* hexagonal NbBiC$_2$ [#186], pressure: 0.5 GPa: PBE+D3(BJ) average volume per atom 18.2 A^3/atom
* Fe2PtPdNi8 [P2/m], +3% biaxial strain in the (001) plane, other dimensions held: EAM (force field) strain energy 22.98 meV atom⁻¹, half-trace of the in-plane stress tensor (compression negative) 9.668 GPa
* trigonal platinum dialuminide [#164]: revPBE average volume per atom 15.9 A^3/atom [experiment: PtAl2 (Fm-3m): volume 17.20 Å³/atom (diffraction)]
* SbI3Cl8 [P-1], +1% uniaxial strain along [100], other dimensions held: HSE06@PBE calculated VBM–CBM gap 1.84 eV
* KLiTe [P4/nmm]: rev-vdW-DF2 (remark: doubtful) orientationally averaged effective hole mass (harmonic average) 0.524 m₀
* Ru2B3 [P63/mmc], +1% biaxial strain in the (0001) plane: r2SCAN near-Fermi-level density of states (DOS, window half-width ≈ 0.2 eV) 0.194 states/eV per atom, strain energy 3.658 meV atom⁻¹, half-trace of the in-plane stress tensor (compression negative) 5.940 GPa
* Hf3NbO8 [Pm-3m], -3% biaxial strain in the (001) plane: PET-OMat-S (machine-learned potential) strain energy 39.39 meV atom⁻¹, half-trace of the in-plane stress tensor (compression negative) -20.10 GPa
* tetragonal SnGeSi$_{14}$ [#111]: LDA (remark: doubtful: the gap is so narrow that the bands may be inverted) orientationally averaged effective hole mass (harmonic average) 0.219 m₀